DFT results

Calculations on In₅CuNi₂ (space group Imm2) (12 GPa) with GGA-PBEsol yield an average volume per atom of 16.9 A^3/atom. Calculations on PtFe₇ (space group P4/mmm) with EAM (force field) yield an average volume per atom of 11.6 A^3/atom. With HSE06+D3(BJ), we obtain for CdI2-type SiS2 (space group P-3m1) an average volume per atom of 17.1 A^3/atom. As measured, SiS2 (I-42d) has a volume of 21.34 Å³/atom (diffraction). With GGA-PBEsol, we obtain for AlCo₃Ti₂ (space group R3̄m) an average volume per atom of 12.4 A^3/atom. Calculations on SnHf₂SiO₈ (space group Imm2) with GGA-PBEsol yield an average volume per atom of 11.3 A^3/atom. Calculations on ReTa₃S₈ (space group P6̄m2) (biaxial ε∥ = +3%, (0001) plane) with rev-vdW-DF2 yield an average volume per atom of 20.0 A^3/atom. With PET-MAD-S 1.6 (machine-learned potential), we obtain for BeCd₄S₅ (space group R3m) an average volume per atom of 23.1 A^3/atom. Calculations on RhCoRu₆Sc₈ (space group Cmmm) (ε_[010] = +3%, uniaxial) with GGA-PBEsol yield an average volume per atom of 16.0 A^3/atom. Calculations on Li2BaSiO4 (space group I-42m) with PET-OMat-S (machine-learned potential) yield an average volume per atom of 12.8 A^3/atom. When Li2BaSiO4 (P63cm) is measured, the volume is 12.55 Å³/atom (298 K, diffraction). With GGA-PBEsol, we obtain for VMnB₆ (space group Cm) an average volume per atom of 7.4 A^3/atom. With MS-PBEl, we obtain for Pd5Ni (space group P-62m) an average volume per atom of 14.3 A^3/atom. Calculations on Al₄Cu₂MoNb (space group C2) with r²SCAN yield an average volume per atom of 14.6 A^3/atom. Calculations on tilasite (MgCaAsO₄F) with r²SCAN yield an average volume per atom of 12.2 A^3/atom. In the lab, it shows a volume of 12.11 Å³/atom (diffraction). Calculations on MnCo2Ge (space group Fm-3m) with SevenNet-0 (machine-learned potential) yield an average volume per atom of 11.8 A^3/atom. Calculations on SnMg₂SiN₄ (space group I4̄) with r²SCAN yield an average volume per atom of 12.2 A^3/atom. With r²SCAN, we obtain for AlGa₅B₂N₈ (space group P3m1) (3 GPa) an average volume per atom of 9.8 A^3/atom. Calculations on HfRb₂ClBr₅ (space group I4mm) with HSE (remark: doubtful: two programs disagree under PBEsol) yield an average volume per atom of 35.1 A^3/atom. Calculations on Ga₃In₂P₅ (space group Cm) (ε_[010] = -2.4%, uniaxial) with GFN1-xTB (tight binding) yield an average volume per atom of 23.4 A^3/atom. Calculations on TiGe₂SiO₈ (space group Cmmm) with MACE-MPA-0 (machine-learned potential) yield an average volume per atom of 9.5 A^3/atom. With PET-OMat-S (machine-learned potential), we obtain for Ni₃Co₃V₂ (space group Pmmm) an average volume per atom of 11.0 A^3/atom. Calculations on GaAgP₂Se₆ (space group P3̄1c) with rev-vdW-DF2 yield an average volume per atom of 23.6 A^3/atom. When it is measured, the volume is 23.44 Å³/atom (diffraction). With r2SCAN+SOC, we obtain for MgTe (space group P4₂/mnm) (ε_[100] = -0.5%, uniaxial) an average volume per atom of 35.2 A^3/atom. In experiments on unstrained MgTe (P63mc), the volume is 33.00 Å³/atom (diffraction). Calculations on Sn₃NbS₂Se₆ (space group P2/m) (ε_[001] = -1%, uniaxial) with rev-vdW-DF2 yield an average volume per atom of 24.7 A^3/atom. Calculations on SnIn₂S (space group I4̄2d) (biaxial ε∥ = +3%, (001) plane) with GGA-PBEsol yield an average volume per atom of 31.2 A^3/atom.